First-principles data

According to PBE, orthorhombic MgO₃Si (Pnma, orthorhombic) has an a of 4.978 Å, a b lattice parameter of 6.976 Å, a lattice parameter c of 4.825 Å, a mass density of 3.979 g/cm^3, a nearest-neighbor distance averaged over all atoms of 1.852 Å and a minimum interatomic distance of 1.802 Å. Measurements on it find a = 4.776, b = 4.928, c = 6.897 Å (orthorhombic distorted perovskite, single crystal, 300 K, single-crystal XRD in DAC, on the paper's own axes) and a density of 4083 kg/m³ (perovskite).
According to PBE, Al on the Ge site (AlGe) (site 3 of 3) in monoclinic Ge₃Si₅ (Cm, monoclinic) (with 8.33% aluminum) has an a of 13.08 Å, a b lattice parameter of 3.952 Å, a lattice parameter c of 6.828 Å, an average distance from the dopant site to its 4 nearest neighbors of 2.457 Å and a relative change in volume per atom of 0.340 %.
At the PBEsol level, Cl on the Se site (ClSe) (next to 6 Pb) in cubic Pb₃Se₄Sn (Pm-3m, cubic) (with 12.5% chlorine) shows an a of 6.077 Å, an average distance from the dopant site to its 6 nearest neighbors of 3.080 Å and a relative change in volume per atom of 0.446 %.
At the PBEsol level, trigonal C₆Si₅Ti (P3m1, trigonal) shows an a of 3.114 Å and a lattice parameter c of 15.38 Å.
At the PBEsol level, Ge on the As site (GeAs) (next to 4 Ga) in orthorhombic AlAs₄Ga₃ (Amm2, orthorhombic) (with 4.17% germanium) shows an a of 4.024 Å, a b lattice parameter of 8.042 Å, a lattice parameter c of 11.38 Å, an average distance from the dopant site to its 4 nearest neighbors of 2.427 Å and a relative change in volume per atom of 0.037 %.
According to PBEsol, NASICON-type O₂₄P₆PbTi₄ has an a of 8.387 Å and a lattice parameter c of 22.67 Å.
At the r2SCAN level, Al substituting for Zn in ScZnInO4 (R3m) (1 in 4) shows an a of 3.416 Å, a lattice parameter c of 26.34 Å, an average distance from the dopant site to its 4 nearest neighbors of 1.821 Å and a relative change in volume per atom of -0.181 %.
According to PBEsol, trigonal CGe₆Sn (P3m1, trigonal) has an a of 3.894 Å and a lattice parameter c of 12.86 Å.
At the rVV10 level, Al substituting for Si in MgSiTe3 (R3m) (1 in 7) shows an a of 3.991 Å, a lattice parameter c of 31.03 Å, an average distance from the dopant site to its 6 nearest neighbors of 2.840 Å and a relative change in volume per atom of 0.160 %.
At the r2SCAN level, hexagonal Cr₂Hf (P6₃/mmc, hexagonal) shows an a of 5.019 Å, a lattice parameter c of 8.057 Å, a mass density of 10.68 g/cm^3, a nearest-neighbor distance averaged over all atoms of 2.618 Å and a minimum interatomic distance of 2.484 Å. As measured, it has a = 5.067, c = 8.237 Å (C14) and a density of 10.2 g/cm³ (C14).
According to PBE, tetragonal Al₆TiW (P4/mmm, tetragonal) has an a of 3.820 Å and a lattice parameter c of 8.458 Å.
At the rev-vdW-DF2 level, 2H-MoSe2 (P63/mmc) (under +3.6% of biaxial strain in the (0001) plane) shows an a of 3.396 Å and a lattice parameter c of 12.85 Å. As measured, unstrained MoSe2 (2H, P63/mmc) has a = 3.285, c = 12.921 Å (XRD).